DFT results

Compound  Symmetry  measured  Theory  Remark  Formation energy [eV/atom]
AuTlCl<sub>4</sub>  C2/m, No. 12  -  LDA  doubtful: it includes the strain energy of another functional's geometry  -0.71
Ag2In  P63/mmc  -  PBE  -  -0.01
Ti2N2O  Cmc21  -  LDA  doubtful: it includes the strain energy of another functional's geometry  -2.09
Mg2Pt3Zn  R-3m  -  LDA  doubtful: it includes the strain energy of another functional's geometry  -0.63
W₃ReSe₆Te₂  Pmm2  -  r2SCAN  doubtful: it includes the strain energy of another functional's geometry  -0.34
ordered Cd<sub>2</sub>MnS<sub>1.5</sub>Se<sub>1.5</sub>  P3m1, No. 156  -  revTPSS  doubtful: it includes the strain energy of another functional's geometry  -0.52
ZrTi<sub>2</sub>NiSi<sub>4</sub>  Pm, No. 6  -  PBEsol  -  -0.62
FeCo<sub>2</sub>Ni<sub>3</sub>  P2/m, No. 10  -  LDA  -  0.00
Co<sub>3</sub>PdB<sub>2</sub>  Fmm2, No. 42  -  RPBE  doubtful: it includes the strain energy of another functional's geometry  -0.04
WPbO<sub>4</sub>  Pnna, No. 52  WPbO4 (I41/a): formation enthalpy = -1121 kJ/mol, or -1.937 eV/atom (298 K, Kubaschewski's thermochemical tables)  LDA  -  -2.33
h-HfRuP  -  -  PET-OMat-S (machine-learned potential)  -  -1.07
ordered ZnS<sub>0.5</sub>Se<sub>0.5</sub>  P3m1, No. 156  -  MS2  doubtful: it includes the strain energy of another functional's geometry  -0.71
ordered Ba<sub>0.5</sub>Sr<sub>0.5</sub>RuO<sub>3</sub>  Amm2, No. 38  -  PBE  -  -1.70
Y<sub>2</sub>InN<sub>3</sub>  I4/mmm, No. 139  -  PBE  -  -1.09
ordered Sr<sub>0.5</sub>Ca<sub>0.5</sub>HfO<sub>3</sub>  P4/mmm, No. 123  -  LDA  -  -3.70
FePtSi<sub>4</sub>  R-3m, No. 166  -  PBE  -  -0.40
ordered TiS<sub>1.5</sub>Te<sub>0.5</sub>  P3m1, No. 156  -  PBE+D3(BJ)  -  -1.10
Li6CSe  P-6m2  -  PBEsol  -  -0.25
ZrZn2Al  P4/mmm  -  PBE  -  -0.40
ordered Mg<sub>0.5</sub>Cd<sub>0.5</sub>Se<sub>0.25</sub>Te<sub>0.75</sub>  Fmm2, No. 42  -  r2SCAN  -  -0.88
rutile GeO2  P42/mnm  formation enthalpy = -580.1 kJ/mol, or -2.004 eV/atom (298.15 K)  MS2  doubtful: it includes the strain energy of another functional's geometry  -1.72
Si<sub>3</sub>CO<sub>8</sub>  Cmmm, No. 65  -  PBEsol  -  -1.82
YSc<sub>2</sub>Al<sub>2</sub>N<sub>5</sub>  R-3m, No. 166  -  PET-OMat-S (machine-learned potential)  -  -1.51
W<sub>2</sub>MoSi<sub>6</sub>  C222, No. 21  -  PET-MAD-S 1.6 (machine-learned potential)  -  -0.30
LiBiO<sub>3</sub>  R-3c, No. 167  -  PBEsol  -  -1.14
OsNi2GaO6  P21/c  -  PBE+U  -  -1.43
TiFePd  Imma  -  PET-OMat-S (machine-learned potential)  -  -0.22
HfMoSi  Pnma, No. 62  -  PBEsol  -  -0.75
LiBiV<sub>4</sub>O<sub>12</sub>  P-1, No. 2  -  r2SCAN  -  -2.38
ZnGeN2  P3m1  -  PBEsol  -  -0.11
CsPbSnI<sub>5</sub>  Fmmm, No. 69  -  PET-MAD-S 1.6 (machine-learned potential)  -  -1.08
CuAu-type In<sub>0.5</sub>Ga<sub>0.5</sub>As  -  -  PBE  -  -0.27